DFT results

Measurements on NbLiO3 (R3c) find a formation enthalpy of -1338 kJ/mol. According to PBE, trigonal NbLiO3 (starting from the monoclinic Cc structure) has a formation enthalpy of -2.57 eV atom⁻¹. According to PBE, VCo2NiSi2 (Pmc21) (+0.8% biaxial strain in the (001) plane) has a longest Co bond length in the first coordination shell of 2.287 Å and an out-of-plane strain normal to (001) of -0.899 %. When ZnY (Pm-3m) is measured, the volume is 22.90 Å³/atom (diffraction). At the PBEsol level, B2 ZnY (Pm-3m) shows an average volume per atom of 21.8 Å³ per atom. According to Stillinger-Weber (force field), Hg5Se2Te3 (R3m) ((001) plane strained biaxially by +1%) has an average volume per atom of 31.7 Å³ per atom. In experiments on BiSbTe3 (alloy, R-3m), the highest zone-centre phonon is 155.5 cm⁻¹ (Raman). At the PET-MAD-S 1.6+D3(BJ) (machine-learned potential) level, BiSbTe3 (R3m) (remark: without LO-TO splitting) shows a highest Γ-point phonon frequency of 169 cm-1. At the r2SCAN level, Al4Eu (I4/mmm) shows an electronic density of states near the Fermi level (within about 0.2 eV) of 0.325 states/eV per atom and a max. atomic spin moment m_s of 6.504 μ_B. At the r2SCAN+D3(BJ) level, W4Se3Te5 (Pm) ((001) plane strained biaxially by +1%) shows an electronic density of states near the Fermi level (within about 0.4 eV) of 0.225 states/eV per atom, a strain energy of 2.909 meV per atom and an average of the two in-plane principal stresses (tension taken as positive) of 1.907 GPa. According to PBE, SnTaS4 (P2/m) has a calculated band gap of 0.00 eV. At the LDA (VWN) level, ReWS2Te2 (P-6m2) (under 1 GPa pressure) shows an electronic density of states near the Fermi level (within about 0.2 eV) of 0.346 states/eV per atom. According to GFN1-xTB (tight binding), SnGe6Si (P3m1) (uniaxially strained by +1.5% along [0001]) has a calculated band gap of 0.00 eV. At the PET-OMat-S (machine-learned potential) level, Hf2TiVN4 (P4mm) (-1.2% uniaxial strain along [100]) shows an average volume per atom of 10.6 Å³ per atom. At the r2SCAN level, LaSb2As3 (P-6m2) ((10-10) plane strained biaxially by +0.75%) shows a strain energy of 0.948 meV per atom and an average of the two in-plane principal stresses (tension taken as positive) of 0.839 GPa.